Computed values

According to DFT-HSE06, tantala in C2/m has a theoretical band gap of 3.9 eV. In experiments on Ta2O5 (phase not stated), the band gap is 4.0 eV (n-type). According to DFT-r2SCAN, Al1 Ga1 O12 W3 in P213 has a net magnetic moment of 0.0 μB per atom. According to DFT-HSE06, wurtzite beryllium telluride in P63mc has a theoretical band gap of 2.9 eV. In the lab, BeTe (F-43m) shows a band gap of 2.8 eV (indirect). According to DFT-r2SCAN, ReB2-type manganese diboride in P63/mmc has a bulk modulus of 261 GPa. Experimentally, MnB2 (P6/mmm) has a bulk modulus of 169.9 GPa (powder, X-ray diffraction in a diamond anvil cell). According to DFT-r2SCAN, B2 Mn1 Sc1 in Pnma has a volume of 11 Å³ per atom. At the r²SCAN+rVV10 level, pseudowollastonite-type SrGeO3 in C2/c shows a density of 4.39 g/cm³, an energy above competing phases of 11 meV/atom and a cohesive energy of 5.47 eV/atom. Experiment gives SrGeO3 (triclinic, P-1) a density of 4.47 g/cm³ (direct density measurement). At the r²SCAN+U level, titanium dioxide in C2/m shows a volume of 11 Å³ per atom. In the lab, TiO2 (P42/mnm) shows a volume of 10.41 Å³/atom (diffraction). According to DFT-r2SCAN, BeAl2O4 in P-3m1 has a bulk modulus of 226 GPa. Experiment gives BeAl2O4 (chrysoberyl, Pnma) a bulk modulus of 240 GPa (single crystal, 298 K, adiabatic). At the DD-r²SCANH level, Si7C7H9 in C2/m shows a theoretical band gap of 4.9 eV. At the DFT-r2SCAN level, a C3 N6 Sn2(10-11) slab in R-3c shows a surface energy of 0.3 J/m². At the the study of doping limits (r²SCAN+rVV10, against HSE06's band edges) level, MgCdZn2Se4 in R3m shows a n-type doping limit below the conduction-band bottom of -0.26 eV. According to DFT-r2SCAN, O6 Ti3 V1 in Pc has a shear modulus of 86 GPa and a Young's modulus of 227 GPa. At the DFT-HSE06 level, Sm3Sc(HO2)(SeO4)4(OH)3·4H2O in P1 (remark: 4f levels left out) shows a theoretical band gap of 4.6 eV. According to DFT-r2SCAN, monoclinic strontium metaniobate has a shear modulus of 62 GPa and a Young's modulus of 159 GPa. At the DFT-r2SCAN level, a Ba1 Pt2 Sn1(10-13) slab in P63/mmc shows a surface energy of 0.8 J/m². According to r²SCAN+rVV10, Ag16 Cd7 Ru1 Se24 Si8 Te8 in Cm has a density of 5.67 g/cm³, an energy above competing phases of 100 meV/atom, a cohesive energy of 3.27 eV/atom and a states at Fermi level of 0.00 per eV per atom. At the DFT-r2SCAN level, As5 C8 Hf12 in P-6m2 shows a shear modulus of 120 GPa and a Young's modulus of 297 GPa. At the r²SCAN+D4 level, Sb22 Te3 in R3 shows a bulk modulus of 34 GPa. At the DFT-r2SCAN level, the (11-23) surface of Ti3O in P312 shows a work function of 3.8 eV. At the DFT-r2SCAN level, B4 H1 N4 Na1 in P21/c shows a formation energy of -1.1 eV per atom. At the DFT-r2SCAN level, MnSc2Mo2O12 in Pbcn shows a volume of 17 Å³ per atom. At the DFT-r2SCAN level, N4 Nb3 Ta1 in P-6 shows a theoretical band gap of 0.0 eV. At the the study of a defect (r²SCAN+rVV10, against HSE06's band edges, with one trapped carrier's self-interaction removed) level, N on S's site in orthorhombic GeS in Pnma shows a defect's formation energy in mid-gap, under the growth that favours it of 1.75 eV. According to DFT-r2SCAN, Ir18 Mo16 Ru19 Zn27 in Amm2 has a formation energy of -0.2 eV per atom.